Simulation summary

Zr3NbN4 (space group Pm-3m) / DFT (PBE) / average volume per atom: 11.8 A^3/atom
GaSb, pressurized to 4 GPa / MS2 / average volume per atom: 26.8 A^3/atom
SiC (space group P-6m2) / r2SCAN meta-GGA / calculated density: 3.044 g/cm3 / mean nearest-neighbor separation: 1.768 angstrom / cell length a: 3.070 angstrom / lattice parameter c: 5.359 angstrom / ⟨d_NN⟩ (C site, 4-fold coordination): 1.831 angstrom [expt.: SiC (4-layer polytype, P63mc): density = 3.2 g/cm³ (ceramic, sintered, mixed 4H/6H, powder with 1.69 wt% O)]
damiaoite (PtIn2) / PET-OMAD-S (machine-learned potential) / average volume per atom: 21.6 A^3/atom [expt.: volume = 21.37 Å³/atom (diffraction)]